DFT results

We ran PBEsol+D3(BJ) on rock salt magnesium telluride and found that its volume is 24.6 Å^3/atom. Experiment gives MgTe (P63mc) a volume of 32.42 Å³/atom (diffraction). We ran DFT-PBEsol on magnesium silver antimonide (F-43m) and found that its volume is 22.6 Å^3/atom. Experimentally, MgAgSb (I-4c2) has a volume of 22.27 Å³/atom (diffraction). When TiWPtCu (P4mm) is calculated with PET-OMAD-S (machine-learned potential), the volume is 14.5 Å^3/atom. We ran DFT-PBE on NaCl-type strontium monoxide and found that its volume is 17.5 Å^3/atom. As measured, SrO (Fm-3m) has a volume of 17.18 Å³/atom (diffraction). When Co3NiAl4 (Im-3m) is calculated with MEAM (force field), the volume is 11.7 Å^3/atom. When hcp hafnium metal (+1% (0001) biaxial strain) is calculated with DFT-PBEsol, the volume is 21.9 Å^3/atom. As measured, unstrained Hf (P63/mmc) has a volume of 22.38 Å³/atom (diffraction). We ran DFT-PBEsol on δ′-LiAl3 and found that its volume is 16.0 Å^3/atom. When zinc-blende GaAs (F-43m) is calculated with PET-MAD-S 1.6 (machine-learned potential), the volume is 22.8 Å^3/atom. In the lab, GaAs (F-43m) shows a volume of 22.59 Å³/atom (diffraction). We ran DFT-PBEsol on HfMoSi (P3m1) and found that its volume is 17.3 Å^3/atom. When zinc blende aluminium arsenide ([110] axis strained uniaxially by -2.4%) is calculated with DFT (r2SCAN), the volume is 22.6 Å^3/atom. Measurements on unstrained AlAs (F-43m) find a volume of 22.67 Å³/atom (diffraction). When iridium(IV) oxide (P42/mnm) (+2.4% (001) biaxial strain) is calculated with BLYP, the volume is 11.8 Å^3/atom. Measurements on unstrained IrO2 (P42/mnm) find a volume of 10.68 Å³/atom (diffraction). When rock salt tin antimonide (Fm-3m) is calculated with DFT-PBEsol, the volume is 28.2 Å^3/atom. Experiment gives it a volume of 28.79 Å³/atom (diffraction). We ran PET-OMat-S (machine-learned potential) on antifluorite dilithium selenide and found that its volume is 18.0 Å^3/atom. In experiments on it, the volume is 18.05 Å³/atom (diffraction). We ran GFN1-xTB (tight binding) on carbon (R-3m) (-2.4% (0001) biaxial strain) and found that its volume is 8.2 Å^3/atom. In experiments on unstrained C (Fd-3m), the volume is 5.67 Å³/atom (323 K, diffraction). We ran DFT-PBEsol on BeCdSSe (P3m1) (-1.2% (0001) biaxial strain) and found that its volume is 20.2 Å^3/atom. When CuAu-ordered InGaP2 (+2% (001) biaxial strain) is calculated with DFT-PBEsol, the volume is 23.1 Å^3/atom. When TaSiC2 (P3m1) is calculated with rev-vdW-DF2, the volume is 12.3 Å^3/atom. We ran DFT-PBEsol on zinc blende cadmium(II) telluride (F-43m) (at p = 1.5 GPa) and found that its volume is 33.1 Å^3/atom. In the lab, CdTe (F-43m) at ambient pressure shows a volume of 34.01 Å³/atom (diffraction). We ran vdW-DF on ThCr2Si2-type ScCo2Si2 and found that its volume is 14.3 Å^3/atom. When ScAlN2 (R3m) ([1-100] axis strained uniaxially by +1.6%) is calculated with DFT-PBEsol, the volume is 12.4 Å^3/atom. We ran DFT-PBE on tantalum monophosphide (P-6m2) and found that its volume is 15.9 Å^3/atom. When SiGe (P-3m1) (+2% (0001) biaxial strain) is calculated with SCAN, the volume is 22.0 Å^3/atom. We ran MACE-MPA-0 (machine-learned potential) on O1-lithium titanium disulfide and found that its volume is 16.0 Å^3/atom. In experiments on LiTiS2 (P-3m1), the volume is 16.03 Å³/atom (diffraction). We ran PET-OMat-S (machine-learned potential) on BaSn (Cmcm) and found that its volume is 40.8 Å^3/atom. When it is measured, the volume is 38.53 Å³/atom (diffraction). We ran PET-OMAD-S (machine-learned potential) on InAlSb2 (P-4m2) (-2.25% (001) biaxial strain) and found that its volume is 31.0 Å^3/atom. We ran WC on calcite lutetium orthoborate (R-3c) and found that its volume is 11.2 Å^3/atom. In the lab, LuBO3 (R-3c) shows a volume of 11.31 Å³/atom (diffraction). When Au3Cu (Pm-3m) is calculated with DFT-PBEsol, the volume is 15.7 Å^3/atom. In experiments on it, the volume is 15.58 Å³/atom (diffraction). We ran MACE-MPA-0 (machine-learned potential) on RuRhAgCu (F-43m) and found that its volume is 14.7 Å^3/atom. When MoPt2-type VPt2 is calculated with DFT (LDA), the volume is 13.9 Å^3/atom. Measurements on it find a volume of 14.39 Å³/atom (diffraction). We ran DFT-PBEsol on Cs2SnBr2Cl4 (I4/mmm) and found that its volume is 32.3 Å^3/atom. When L12 AuCu3 is calculated with PET-OMAD-S (machine-learned potential), the volume is 12.8 Å^3/atom. In the lab, it shows a volume of 13.08 Å³/atom (diffraction). When CsK2La3S6 (C2/m) is calculated with DFT-PBEsol, the volume is 29.6 Å^3/atom.